First-principles data

Crystal & Space group & System & Method & Result & lab value \\
\hline
ZnSe & R3m & - & DFT (r2SCAN) & volume 22.8 Å³ per atom & ZnSe (F-43m): volume 22.55 Å³/atom (diffraction) \\
Ba$_{3}$AlO & Pm-3m & - & DFT (r2SCAN) & energy of formation -1.20 eV per atom & - \\
Si$_{3}$C & P3m1 & at 10 GPa & WC & density of states within about 0.2 eV of the Fermi level 0.310 states/eV per atom; mean Fermi velocity 6.660 10⁵ m/s & - \\
L12 TiAl$_{3}$ & Pm-3m & - & HSE12s & density of states within about 0.2 eV of the Fermi level 0.494 states/eV per atom; mean Fermi velocity 5.859 10⁵ m/s & - \\